{"compound": "rhombohedral Ca2Rh3Ge", "space_group": "R-3m, #166", "method": "r2SCAN meta-GGA", "volume [Å3/atom]": 17.6}
{"compound": "orthorhombic SO2", "space_group": "Aea2, #41", "method": "r2SCAN+rVV10", "volume [Å3/atom]": 17.0, "measured": "volume 18.45 Å³/atom (143 K, diffraction)"}